DFT results

[r²SCAN] Cs2Mg2Be3F12 (space group P2_13): r2SCAN high-frequency relative permittivity = 2.05
[r²SCAN] CdIn2S4 (cadmium indium sulfide) (space group Fd-3m): r2SCAN high-frequency relative permittivity = 6.36 [measured: electronic permittivity = 6.5]
[r²SCAN] BaZrSe3 (barium zirconium selenide) (space group Pnma): r2SCAN high-frequency relative permittivity = 8.11
[r²SCAN] titania(H): r2SCAN high-frequency relative permittivity = 5.09 [measured: TiO2 (rutile, P42/mnm): electronic permittivity = 7]
[r²SCAN] TeO3 (tellurium trioxide) (space group Fddd): r2SCAN high-frequency relative permittivity = 3.36
[r²SCAN] defect chalcopyrite zinc aluminum selenide: r2SCAN high-frequency relative permittivity = 5.64
[r²SCAN] PON (space group I212121): r2SCAN high-frequency relative permittivity = 3.04
[r²SCAN] CrVO4-type aluminium phosphate: r2SCAN high-frequency relative permittivity = 2.81 [measured: AlPO4 (P3221): electronic permittivity = 2.32 (in the basal plane, optical value quoted from Weber's handbook)]
[r²SCAN] Ag2O (space group Fd-3m): r2SCAN high-frequency relative permittivity = 2.70
[r²SCAN] CsNaPdTe2 (space group Cmc21): r2SCAN high-frequency relative permittivity = 7.12
[r²SCAN] Al3VO7 (space group R3): r2SCAN high-frequency relative permittivity = 4.18
[r²SCAN] ScAsO4 (scandium arsenate) (space group P2/c): r2SCAN high-frequency relative permittivity = 4.35
[r²SCAN] Rb10MoAs14O2S2I2 (space group P1): r2SCAN high-frequency relative permittivity = 3.82
[r²SCAN] La4SbO4I (space group Cmmm): r2SCAN high-frequency relative permittivity = 6.76
[r²SCAN] ScIn(BO3)2 (space group R-3): r2SCAN high-frequency relative permittivity = 3.54
[r²SCAN] Mg3MoN4 (space group Fmm2): r2SCAN high-frequency relative permittivity = 7.60